* Pb<sub>6</sub>SSe<sub>5</sub> (Cm, monoclinic): vdW-DF-cx+U calculated band gap 1.19 eV
* GeSi (P3m1, trigonal): GFN1-xTB (tight binding) (remark: doubtful: the gap is so narrow that the bands may be crossed or inverted) calculated band gap 0.11 eV [experimental value: Si0.5Ge0.5 (alloy, amorphous): optical gap 1.45 eV (film, hydrogenated a-Si,Ge:H, about 50 at.% Ge, glow discharge, Tauc plot)]
* paratellurite (tellurium dioxide), under biaxial strain of -1.6% in the (001) plane: HSE06@PBE calculated band gap 3.98 eV [experimental value: unstrained TeO2 (α, P41212): optical gap 3.75 eV]
* tetragonal zirconium dioxide, under biaxial strain of -1.2% in the (110) plane: revPBE calculated band gap 4.01 eV [experimental value: unstrained ZrO2 (tetragonal, P42/nmc): band gap 5.8 eV]
* HfO<sub>4</sub>Sn (P-4m2, tetragonal): HSE06@PBE calculated band gap 3.17 eV
* AlCuO<sub>8</sub>W<sub>2</sub> (P2, monoclinic): GW (G0W0 from PBEsol) calculated band gap 1.20 eV
* GeO<sub>6</sub>Si<sub>2</sub> (C222, orthorhombic), under biaxial strain of -1% in the (001) plane: DFT-PBE calculated band gap 4.63 eV
* HfN<sub>8</sub>Si<sub>5</sub> (I-4, tetragonal), -1.6% strain applied along the [001] axis: PBE0@PBE calculated band gap 5.52 eV
* scandium niobate (Cmmm, orthorhombic), under uniaxial strain of +3% in the [010] direction, other dimensions fixed: DFT-PBE calculated band gap 2.17 eV [experimental value: unstrained ScNbO4 (monoclinic wolframite-type, P2/c): band gap 4.8 eV (powder, UV-vis diffuse reflectance)]
* delta-B<sub>2</sub>H<sub>8</sub>Mg, under biaxial strain of +1% in the (100) plane: optB86b-vdW calculated band gap 5.43 eV
* W4Mo3 (Fmm2), +1% uniaxial strain along [010]: rSCAN calculated band gap 0.00 eV
* chromium(II) oxide (P4<sub>2</sub>/mmc, tetragonal): PBEsol0 calculated band gap 3.94 eV
* BST50 (Fm-3m, cubic): PBEsol+U calculated band gap 2.08 eV [experimental value: Ba0.5Sr0.5TiO3 (alloy, Pm-3m): optical gap 3.96 eV (film)]
* titanium aluminide (C2/m, monoclinic): DFT-PBEsol calculated band gap 0.00 eV [experimental value: TiAl (P4/mmm): band gap 0 eV (metallic, no gap)]
* Ge<sub>2</sub>MgO<sub>5</sub>Sn (P3m1, trigonal): rVV10 (remark: doubtful: the gap is so narrow that the bands may be crossed or inverted) calculated band gap 0.02 eV
* MoS<sub>4</sub>Ta (P-6m2, hexagonal), under biaxial strain of +1.2% in the (0001) plane: RPBE calculated band gap 0.00 eV